Calculated properties

Within MACE-MPA-0+D3(BJ) (machine-learned potential), BaSr2SnO (P4/mmm) is found to have an elastic constant C44 of 32.27 GPa, a Poisson's ratio (Hill average) of 0.209, a longitudinal speed of sound in a polycrystal of 4.232 km/s, a transverse speed of sound in a polycrystal of 2.568 km/s and an elastic Debye temperature of 276.0 K.

Sc2CuGe3 (P-6m2) was studied in DFT-HSE06, where its energy of formation equals -0.48 eV per atom.

Ca2Fe2Ga2C (C2/m) was studied in DFT-PBEsol, where its net moment equals 0.08 μB per atom.

Within DFT-PBEsol, W2Mo2CrN5 (P3m1) (-1.5% uniaxial strain along [0001]) is found to have a density of states within about 0.2 eV of the Fermi level of 0.607 states/eV per atom, an energy relative to the unstrained cell of 4.628 meV/atom and a uniaxial stress, positive in tension of -10.12 GPa.

anatase TiO2 (I41/amd) (-3% biaxial strain in the (001) plane, other dimensions held) was studied in DFT (LDA), where its calculated smallest direct gap equals 2.581 eV. In experiments on unstrained TiO2 (anatase, I41/amd), the smallest direct gap is 3.5 eV.

Within HISS, VRh (P4/mmm) (+2% uniaxial strain along [100]) is found to have a volume of 13.2 Å³ per atom. Measurements on unstrained VRh (P4/mmm) find a volume of 13.58 Å³/atom (diffraction).

Within DFT-PBEsol, Rb2NaFeBr6 (Immm) (parallel spin configuration) is found to have a net moment of 0.50 μB per atom.

Within DFT-r2SCAN, In6AlP5Sb2 (R3m) (biaxial ε∥ = -2.4%, (0001) plane) is found to have an energy relative to the unstrained cell of 13.15 meV/atom and a mean in-plane stress, positive in tension of -3.269 GPa.

Within rev-vdW-DF2, NbW2S5Te (Cm) (biaxial ε∥ = -0.5%, (010) plane) is found to have a volume of 19.5 Å³ per atom.

Hf3NiCo2 (P-3m1) was studied in PET-OMat-S (machine-learned potential), where its elastic constant C44 equals 19.98 GPa, its Poisson's ratio (Hill average) equals 0.422, its longitudinal speed of sound in a polycrystal equals 3.820 km/s, its transverse speed of sound in a polycrystal equals 1.403 km/s and its elastic Debye temperature equals 189.2 K.

Ce2O3 (P-3m1) (-1.5% biaxial strain in the (11-20) plane) was studied in DFT-PBEsol, where its net moment equals 0.40 μB per atom.

BaCu2O2 (I4_1/amd) (biaxial ε∥ = -1.5%, (110) plane) was studied in DFT-HSE06, where its calculated band gap equals 2.53 eV.